How well do first-principles methods describe β-NiC2O4?

Formation energy: calculated: r²SCAN+rVV10 -1.247 eV/atom; HSE06 -1.291 eV/atom; r²SCAN+U -1.302 eV/atom; PBEsol -1.057 eV/atom | expt.: -857.1 kJ/mol, or -1.269 eV/atom (formation enthalpy, National Bureau of Standards tables' recommended value); -855.1 kJ/mol, or -1.266 eV/atom (formation enthalpy, powder)